Computed values

CsCl-type PdMg [#221] | r²SCAN | volume 15.8 Å³/atom [experiment: volume 15.78 Å³/atom (diffraction)]